compound & space group & experiment & theory & volume [Å³ per atom] \\
\hline
orthorhombic CoGeO$_{3}$ & Fdd2 & CoGeO3 (C2/c): volume = 11.11 Å³/atom (diffraction) & r²SCAN+U & 10.5 \\
tetragonal MgNiN & P4$_{2}$/mmc & - & DFT (PBE) & 12.2 \\
orthorhombic K$_{2}$PdO$_{2}$ & Immm & - & r2SCAN meta-GGA & 16.1 \\
monoclinic Y$_{3}$AuI$_{3}$ & P2$_{1}$/m & - & DFT (PBE) & 34.1 \\